Calculated properties

Compound & Space group & System & Functional & Remark & Result & lab value \\
\hline
MgZnSe2 & P3m1 & - & HSE06+D4 & - & theoretical direct gap E$_{g}$,dir 2.623 eV & - \\
β-WP$_{2}$ & - & (010) face, 16.8 Å film & DFT (PBEsol) & doubtful: it includes the strain energy of another functional's geometry & E$_{surf}$ 1.70 J/m² & - \\
HfZrN2 & C2/m & - & DFT (PBE) & - & density of states within about 0.2 eV of the Fermi energy 0.297 states/eV per atom & - \\
BaHg2Si2Se7 & Pc & neutral Se-on-Si antisite (site 2 of 2), 24-atom cell, from the pure elements & DFT (PBEsol) & - & defect formation energy 2.02 eV & - \\
HfSi & - & (100) film, about 10 Å thick, with Zr for the outermost Hf & DFT (PBE) & - & density of states within about 0.2 eV of the Fermi energy 0.561 states/eV per atom & - \\
NaSn2 & Fmmm & - & DFT (PBEsol) & - & average volume per atom 26.9 A^3/atom & NaSn2 (C2/m): volume = 28.91 Å³/atom (150 K, diffraction) \\
AlGa$_{2}$N$_{3}$ & Cmc2$_{1}$, no. 36 & - & WC & - & average volume per atom 11.2 A^3/atom & - \\
TaAs & I4$_{1}$md, no. 109 & (100) face, 6.9 Å film & DFT (PBEsol) & - & mean NN distance 2.552 Å; z$_{max}$ − z$_{min}$ of the slab's atomic positions 5.598 Å; separation of the closest pair of atoms 2.455 Å & - \\
MnMoO$_{4}$ & P2/c, no. 13 & (001) face, 7.1 Å film & r2SCAN meta-GGA & not the ground state & net magnetic moment μ 0.61 μB per atom & - \\
Mo & Im$\bar{3}$m, no. 229 & (001) face, 6.3 Å film & optB88-vdW & - & workfunction 4.09 eV & work function = 4.5 eV (single crystal, (001) face, thermionic emission) \\
ZrC & - & film with its surfaces parallel to the (001) planes, about 9 Å thick, with Nb for the outermost Zr & DFT (PBE) & - & density of states within about 0.2 eV of the Fermi energy 0.210 states/eV per atom & - \\
YAg$_{2}$ & I4/mmm, no. 139 & Ta at the Y position, 1 in 9 & DFT-LDA & - & density of states within about 0.4 eV of the Fermi energy 0.407 states/eV per atom & - \\
CoNiSi4 & R-3m & - & WC & - & density of states within about 0.4 eV of the Fermi energy 0.187 states/eV per atom & - \\
Pt$_{5}$Au$_{3}$ & I4/mmm, no. 139 & neutral Pt vacancy (next to 4 Au and 8 Pt), 32-atom cell & DFT (PBE) & doubtful & density of states within about 0.4 eV of the Fermi energy 0.981 states/eV per atom & - \\
Ga$_{2}$Al$_{5}$As$_{5}$Sb$_{2}$ & R3m, no. 160 & neutral Sb antisite on the As site (site 5 of 5), 42-atom cell & PBE+D3(BJ) & - & theoretical largest gap near E$_{F}$ 0.381 eV; theoretical energy gap between occupied and unoccupied states 0.381 eV & - \\
ordered TlSe$_{0.5}$S$_{0.5}$ & Ima2, no. 46 & - & DFT (PBEsol) & - & maximum zone-centre phonon frequency ω$_{max}$ of the modelled cell 266.7 1/cm; ΔH$_{mix}$ relative to TlSe (I4/mcm) and TlS (I4/mcm) 4.075 meV/atom & - \\
ordered InSe$_{0.75}$S$_{0.25}$ & Cm, no. 8 & - & MACE-MPA-0+D3(BJ) (machine-learned potential) & - & bulk modulus K 29 GPa & - \\
SnSi3Ge4 & P3m1 & neutral Si-on-Ge antisite (site 5 of 8), 48-atom cell, from the pure elements & PET-OMat-S (machine-learned potential) & - & defect formation energy 0.04 eV & - \\
TiMo$_{3}$C$_{2}$N$_{2}$ & P$\bar{3}$m1, no. 164 & - & DFT (PBEsol) & - & density of states within about 0.4 eV of the Fermi energy 0.357 states/eV per atom & - \\
V2N3 & P-3m1 & (10-10) surface, 4.8 Å film & r2SCAN meta-GGA & - & density of states within about 0.2 eV of the Fermi energy 0.308 states/eV per atom & - \\
TiW$_{4}$ & R$\bar{3}$m, no. 166 & (0001) face, 4.6 Å film & DFT (PBEsol) & - & theoretical electronic band gap 0.00 eV & - \\
TiMo6 & C2/m & - & DFT (PBEsol) & - & θ$_{D}$^el 443.5 K & - \\
CdZnSeTe & R3m, no. 160 & (11$\bar{2}$0) face, 10.9 Å film & DFT (PBE) & - & CBM depth below vacuum 4.13 eV & - \\
rock salt LuBi & - & (001) face, 15.6 Å film & DFT (PBE) & - & density of states within about 0.2 eV of the Fermi energy 0.134 states/eV per atom & - \\
TlGaSeTe & P4/mbm, no. 127 & (100) face, 12.7 Å film & HSE06@PBE & - & theoretical direct gap E$_{g}$,dir 1.272 eV & - \\
In$_{3}$Sn & I4/mmm, no. 139 & - & revPBE & - & heat of formation 0.03 eV per atom & - \\
In4P2AsSb & Pmm2 & - & DFT (PBEsol) & - & bulk modulus K 56 GPa & - \\
SnSi$_{5}$GeC$_{5}$ & Cm, no. 8 & - & DFT (PBE) & - & heat of formation 0.27 eV per atom & - \\
Au$_{2}$Ag & Immm, no. 71 & neutral Au vacancy, 27-atom cell & DFT (PBEsol) & - & density of states within about 0.4 eV of the Fermi energy 0.244 states/eV per atom & - \\
antifluorite K$_{2}$S & - & Bi at the S position, 1 in 8 & DFT (PBEsol) & - & total magnetic moment per cell 1.001 μB; largest atomic spin magnetic moment 0.473 μB & - \\
Ni$_{2}$CuZn & Fm$\bar{3}$m, no. 225 & (110) face, 8.0 Å film & DFT-LDA & doubtful & density of states within about 0.2 eV of the Fermi energy 0.545 states/eV per atom & - \\
ordered PbS$_{0.5}$Se$_{0.5}$ & R$\bar{3}$m, no. 166 & (11$\bar{2}$0) face, 6.5 Å film & DFT (PBEsol) & - & workfunction 4.18 eV & - \\